Simulation summary

When Sc4BN5 (C2/m) is calculated with DFT-PBEsol, the volume is 10.2 Å³ per atom.
We ran PET-OMat-S (machine-learned potential) on tetragonal GeSc2Se2Te2 (I-4m2) and found that its volume is 26.9 Å³ per atom.
When TiVMoN3 (P3m1) (at 3 GPa) is calculated with PET-OMAD-S (machine-learned potential), the volume is 9.1 Å³ per atom.
We ran DFT-PBEsol on orthorhombic Al5NP3As (Imm2) and found that its volume is 18.3 Å³ per atom.
We ran DFT-PBE on tetragonal MoZrTe8 (P422) and found that its volume is 31.2 Å³ per atom.
When orthorhombic In3NSb2 (Immm) is calculated with DFT-PBE, the volume is 24.1 Å³ per atom.
When Eu3La3Ga2O10 (Fmm2) is calculated with DFT-PBEsol, the volume is 14.1 Å³ per atom.
When rhombohedral ordered AgSe0.5S0.5 (R-3m) is calculated with PET-OMat-S (machine-learned potential), the volume is 19.6 Å³ per atom.
We ran r2SCAN+D4 on cubic Mg2C (Fm-3m) (-2.4% uniaxial strain along [001]) and found that its volume is 12.8 Å³ per atom.
We ran DFT-PBEsol on rhombohedral ordered ZnIn0.5Al1.5O4 (R-3m) (at 4 GPa) and found that its volume is 10.1 Å³ per atom.
We ran RPBE on rhombohedral WTiCO (R3m) and found that its volume is 11.0 Å³ per atom.
When unstrained AuCsSe (Cmcm) is measured, the volume is 35.34 Å³/atom (diffraction). When orthorhombic AuCsSe (Cmcm) (+0.75% biaxial strain in the (001) plane) is calculated with MACE-MPA-0 (machine-learned potential), the volume is 39.4 Å³ per atom.
We ran DFT-PBE on orthorhombic NbZr2HfN4 (Cmmm) and found that its volume is 11.8 Å³ per atom.
We ran DFT-PBE on W7Mo (C2/m) (+0.5% biaxial strain in the (001) plane) and found that its volume is 16.2 Å³ per atom.
When monoclinic TaZr2HfS8 (P2/m) is calculated with PBE+D3(BJ), the volume is 20.7 Å³ per atom.
When β-Ge3N4 (P63/m) is calculated with PBE+D3(BJ), the volume is 12.6 Å³ per atom.
We ran PET-OMat-S (machine-learned potential) on tetragonal CuLiAgS2 (I-4m2) and found that its volume is 16.6 Å³ per atom.
When ScN (Fm-3m) is measured, the volume is 10.94 Å³/atom (diffraction). We ran DFT-PBEsol on cubic ScN and found that its volume is 11.2 Å³ per atom.
When orthorhombic TiGe2O6 (C222) (at 2.5 GPa) is calculated with DFT-PBEsol, the volume is 17.2 Å³ per atom.
We ran PET-MAD-S 1.6 (machine-learned potential) on tetragonal CuNaB2Te4 (I422) (at 2 GPa) and found that its volume is 21.3 Å³ per atom.
We ran DFT-PBEsol on TiRu2Ag (P4/mmm) and found that its volume is 14.7 Å³ per atom.
We ran DFT-PBE on cubic CoLi4F7 (F-43m) (+1.5% biaxial strain in the (001) plane) and found that its volume is 12.3 Å³ per atom.
In experiments on Ir (Fm-3m) at ambient pressure, the volume is 14.15 Å³/atom (diffraction). We ran rSCAN on fcc Ir (Fm-3m) (at 15 GPa) and found that its volume is 13.7 Å³ per atom.
Experiment gives VO2 (P21/c) at ambient pressure a volume of 9.79 Å³/atom (diffraction). When VO2 (Fm-3m) (at 3 GPa) is calculated with CHGNet 0.3.0 (machine-learned potential), the volume is 9.1 Å³ per atom.